Computed values

FePt3 (space group I4/mmm)
functional: PBEsol+SOC
density of states within about 0.2 eV of the Fermi energy: 1.035 states/eV per atom
largest atomic spin magnetic moment: 3.049 Bohr magnetons
largest single-atom μ_orb (magnitude): 0.094 Bohr magnetons
experimental value: FePt3 (Pm-3m): ordered moment = 3.3 μB (for Fe, neutron diffraction)

ordered Ba1.5Sr1.5Sn0.5Ge1.5Pb (space group C2)
functional: rev-vdW-DF2
density of states within about 0.4 eV of the Fermi energy: 0.451 states/eV per atom